Task: estimate the r2SCAN result for Pt (Fm-3m) (at 16 GPa).
Answer: length of lattice vector a 3.877 Å, mass density 22.23 g cm⁻³, average distance from each atom to its closest neighbor 2.742 Å, minimum distance from Pt to its nearest neighbors 2.742 Å, longest Pt bond length in the first coordination shell 2.742 Å and relative volume change -4.975 %
Experimentally, Pt (Fm-3m) at ambient pressure has a = 3.93 Å. Experimentally, Pt (cubic, Fm-3m) at ambient pressure has a density of 21.4 g/cm³.

Q: What does PBEsol give for AgFeO<sub>2</sub> (#166)?
A: The length of lattice vector a is 2.820 Å, the unit-cell parameter c is 18.83 Å, the mass density is 7.515 g cm⁻³, the average distance from each atom to its closest neighbor is 1.968 Å, the minimum distance from Ag to its nearest neighbors is 2.140 Å and the longest Ag bond length in the first coordination shell is 2.140 Å.
In experiments on it, a = 3.039, c = 18.59 Å (delafossite, powder, Guinier camera XRD) and the density is 6.39 g/cm³ (delafossite, single crystal, Berman balance in toluene).

Q: What does PBE give for CrMnO4 (Cmmm)?
A: The length of lattice vector a is 6.284 Å, the b-axis lattice constant is 6.291 Å, the unit-cell parameter c is 2.890 Å, the mass density is 4.968 g cm⁻³, the average distance from each atom to its closest neighbor is 1.897 Å and the minimum distance from O to its nearest neighbors is 1.897 Å.

Q: What does PBEsol give for RuCo<sub>2</sub>Cu (#44) (under uniaxial strain of -3% in the [010] direction)?
A: The length of lattice vector a is 2.571 Å, the b-axis lattice constant is 7.896 Å, the unit-cell parameter c is 4.439 Å, the mass density is 10.41 g cm⁻³, the average distance from each atom to its closest neighbor is 2.466 Å and the minimum distance from Co to its nearest neighbors is 2.465 Å.

Q: What does PBEsol give for 6H-SiC (#186) (-2% (0001) biaxial strain)?
A: The length of lattice vector a is 3.019 Å, the unit-cell parameter c is 15.18 Å, the mass density is 3.334 g cm⁻³, the average distance from each atom to its closest neighbor is 1.859 Å, the minimum distance from Si to its nearest neighbors is 1.858 Å and the longest Si bond length in the first coordination shell is 1.888 Å.
As measured, unstrained SiC (α (6H), P63mc) has a density of 3.2 g/cm³. As measured, unstrained SiC (α, P63mc) has a = 3.082, c = 15.112 Å.

Task: estimate the PBEsol result for LuSi2NbO8 (I-4m2) (+1.5% biaxial strain in the (001) plane).
Answer: length of lattice vector a 6.691 Å, unit-cell parameter c 5.878 Å, mass density 5.705 g cm⁻³, average distance from each atom to its closest neighbor 1.724 Å, minimum distance from Lu to its nearest neighbors 2.193 Å and longest Lu bond length in the first coordination shell 2.311 Å

Q: What does PBE give for Nb5Si3 (P63/mcm) (at 8 GPa)?
A: The length of lattice vector a is 7.469 Å, the unit-cell parameter c is 5.198 Å, the mass density is 7.257 g cm⁻³, the average distance from each atom to its closest neighbor is 2.583 Å, the minimum distance from Nb to its nearest neighbors is 2.577 Å and the longest Nb bond length in the first coordination shell is 3.213 Å.
When Nb5Si3 (D8_8, P63/mcm) at ambient pressure is measured, a = 7.52, c = 5.24 Å. When Nb5Si3 (hexagonal, P63/mcm) at ambient pressure is measured, the density is 7.05 g/cm³ (stabilized by carbon, nitrogen and boron).

Q: What does PBE give for AuCuSn<sub>8</sub> (#21) (under uniaxial strain of +1.6% in the [010] direction)?
A: The length of lattice vector a is 6.512 Å, the b-axis lattice constant is 12.02 Å, the unit-cell parameter c is 6.533 Å, the mass density is 7.862 g cm⁻³, the average distance from each atom to its closest neighbor is 2.825 Å and the minimum distance from Sn to its nearest neighbors is 2.814 Å.

Task: estimate the PBEsol result for ordered Ga<sub>0.5</sub>Al<sub>0.5</sub>As (#156) (-1% (0001) biaxial strain).
Answer: length of lattice vector a 3.971 Å, unit-cell parameter c 6.632 Å, mass density 4.521 g cm⁻³, average distance from each atom to its closest neighbor 2.444 Å, minimum distance from Ga to its nearest neighbors 2.448 Å and longest Ga bond length in the first coordination shell 2.467 Å

Task: estimate the rVV10 result for CrNbS<sub>4</sub> (#187) (under 8 GPa pressure) (remark: doubtful).
Answer: length of lattice vector a 3.165 Å, unit-cell parameter c 11.35 Å, mass density 4.607 g cm⁻³, average distance from each atom to its closest neighbor 2.384 Å, minimum distance from Nb to its nearest neighbors 2.447 Å and longest Nb bond length in the first coordination shell 2.447 Å

Task: estimate the PBEsol result for LuNi<sub>2</sub>B<sub>2</sub>C (#139) (under uniaxial strain of +1.5% in the [110] direction).
Answer: length of lattice vector a 3.455 Å, unit-cell parameter c 10.40 Å, mass density 8.719 g cm⁻³, average distance from each atom to its closest neighbor 1.834 Å, minimum distance from Lu to its nearest neighbors 2.424 Å and longest Lu bond length in the first coordination shell 2.463 Å
When unstrained LuNi2B2C (I4/mmm) is measured, a = 3.464, c = 10.631 Å (diffraction).

Task: estimate the r2SCAN result for MgPb<sub>2</sub>TeO<sub>6</sub> (#225).
Answer: length of lattice vector a 7.985 Å, mass density 8.640 g cm⁻³, average distance from each atom to its closest neighbor 2.117 Å, minimum distance from Te to its nearest neighbors 1.921 Å and longest Te bond length in the first coordination shell 1.921 Å
In the lab, MgPb2TeO6 (Fm-3m) shows a = 7.994 Å (cubic, powder, 298 K).

Q: What does rVV10 give for SnPtSe<sub>4</sub> (#164)?
A: The length of lattice vector a is 3.883 Å, the unit-cell parameter c is 11.14 Å, the mass density is 7.187 g cm⁻³, the average distance from each atom to its closest neighbor is 2.679 Å, the minimum distance from Sn to its nearest neighbors is 2.774 Å and the longest Sn bond length in the first coordination shell is 2.774 Å.

Task: estimate the PBE result for LuGaYN3 (Imm2) (at 3 GPa).
Answer: length of lattice vector a 3.279 Å, b-axis lattice constant 4.761 Å, unit-cell parameter c 9.700 Å, mass density 8.237 g cm⁻³, average distance from each atom to its closest neighbor 2.255 Å and minimum distance from Y to its nearest neighbors 2.313 Å

Q: What does PBEsol give for ordered LiTa<sub>0.5</sub>Nb<sub>0.5</sub>O<sub>3</sub> (#5) (-0.5% (100) biaxial strain)?
A: The length of lattice vector a is 5.048 Å, the b-axis lattice constant is 9.547 Å, the unit-cell parameter c is 5.020 Å, the mass density is 5.401 g cm⁻³, the average distance from each atom to its closest neighbor is 1.980 Å and the minimum distance from Ta to its nearest neighbors is 1.959 Å.

Task: estimate the PBEsol result for ferroelectric orthorhombic ZrO<sub>2</sub>.
Answer: length of lattice vector a 5.258 Å, b-axis lattice constant 5.054 Å, unit-cell parameter c 5.073 Å, mass density 6.070 g cm⁻³, average distance from each atom to its closest neighbor 2.068 Å and minimum nearest-neighbour distance for Zr 2.037 Å
In the lab, it shows a = 5.26, b = 5.068, c = 5.077 Å (diffraction, on the paper's own axes). In the lab, ZrO2 (phase not stated) shows a density of 6.1 g/cm³ (ceramic, hot isostatically pressed).

Q: What does r2SCAN give for ordered Ge<sub>0.25</sub>Si<sub>0.75</sub>C (#8)?
A: The length of lattice vector a is 9.236 Å, the b-axis lattice constant is 2.726 Å, the unit-cell parameter c is 6.933 Å, the mass density is 3.912 g cm⁻³, the average distance from each atom to its closest neighbor is 1.762 Å and the conventional unit-cell parameter β is 94.80 degrees.

Task: estimate the LDA result for Ba<sub>2</sub>AgAuBi<sub>2</sub> (#187) (under uniaxial strain of -1% in the [0001] direction).
Answer: length of lattice vector a 4.860 Å, mass density 9.062 g cm⁻³, average distance from each atom to its closest neighbor 3.063 Å, minimum distance from Ag to its nearest neighbors 2.806 Å, longest Ag bond length in the first coordination shell 2.806 Å and average Poisson strain 0.160 %

Task: estimate the PBEsol result for β-Si<sub>3</sub>N<sub>4</sub> (#176) (-2% (0001) biaxial strain).
Answer: length of lattice vector a 7.474 Å, unit-cell parameter c 2.939 Å, mass density 3.276 g cm⁻³, average distance from each atom to its closest neighbor 1.714 Å, minimum distance from Si to its nearest neighbors 1.709 Å and longest Si bond length in the first coordination shell 1.731 Å
In the lab, unstrained Si3N4 (β, P63/m) shows a = 7.608, c = 2.91 Å and a density of 3170 kg/m³.

Q: What does PBE give for Al₄GaInN₆ (Cm, no. 8) (-1% equibiaxial strain in (010))?
A: The length of lattice vector a is 11.71 Å, the b-axis lattice constant is 3.227 Å, the unit-cell parameter c is 7.537 Å, the mass density is 4.537 g cm⁻³, the average distance from each atom to its closest neighbor is 1.915 Å and the minimum distance from In to its nearest neighbors is 2.090 Å.

Q: What does LDA give for Cs<sub>2</sub>CdSe<sub>2</sub>O<sub>6</sub> (#166) (+1.5% (10-10) biaxial strain)?
A: The length of lattice vector a is 5.725 Å, the unit-cell parameter c is 20.46 Å, the mass density is 5.352 g cm⁻³, the average distance from each atom to its closest neighbor is 2.015 Å, the minimum distance from Cd to its nearest neighbors is 2.293 Å and the longest Cd bond length in the first coordination shell is 2.323 Å.
Measurements on unstrained Cs2CdSe2O6 (R-3m) find a = 5.825, c = 20.801 Å (298 K, diffraction).

Task: estimate the PBE result for D03 Fe<sub>3</sub>Si.
Answer: length of lattice vector a 5.600 Å, mass density 7.399 g cm⁻³, average distance from each atom to its closest neighbor 2.425 Å, minimum distance from Si to its nearest neighbors 2.425 Å and longest Si bond length in the first coordination shell 2.425 Å
As measured, it has a = 5.653 Å (D0_3) and a density of 7.25 g/cm³ (D0_3, from lattice parameters).

Q: What does PBE give for zinc-blende Sn<sub>0.5</sub>Ge<sub>0.5</sub>?
A: The length of lattice vector a is 6.214 Å, the mass density is 5.296 g cm⁻³, the average distance from each atom to its closest neighbor is 2.691 Å, the minimum distance from Sn to its nearest neighbors is 2.691 Å and the longest Sn bond length in the first coordination shell is 2.691 Å.

Task: estimate the r2SCAN result for ordered In<sub>0.5</sub>Al<sub>0.5</sub>P<sub>0.5</sub>Sb<sub>0.5</sub> (#25) (+1.5% (010) biaxial strain).
Answer: length of lattice vector a 4.275 Å, b-axis lattice constant 4.247 Å, unit-cell parameter c 6.131 Å, mass density 4.394 g cm⁻³, average distance from each atom to its closest neighbor 2.550 Å and minimum distance from In to its nearest neighbors 2.603 Å